KCoO2 (P4/nmm): calculated and measured properties

Density: calculated: r2SCAN+U 3.78 g/cm³; DFT (PBE) 3.68 g/cm³; r2SCAN+rVV10 3.87 g/cm³; r2SCAN+U+rVV10 3.84 g/cm³; HSE06 hybrid DFT 3.75 g/cm³; r2SCAN meta-GGA 3.81 g/cm³ | experiment: 3.65 g/cm³ (tetragonal, powder, directly measured, not X-ray density)
Volume: calculated: r2SCAN+rVV10 13.95 Å³/atom; r2SCAN meta-GGA 14.17 Å³/atom; DFT (PBE) 14.66 Å³/atom; HSE06 hybrid DFT 14.38 Å³/atom; r2SCAN+U 14.27 Å³/atom; r2SCAN+U+rVV10 14.05 Å³/atom | experiment: 14.36 Å³/atom (diffraction)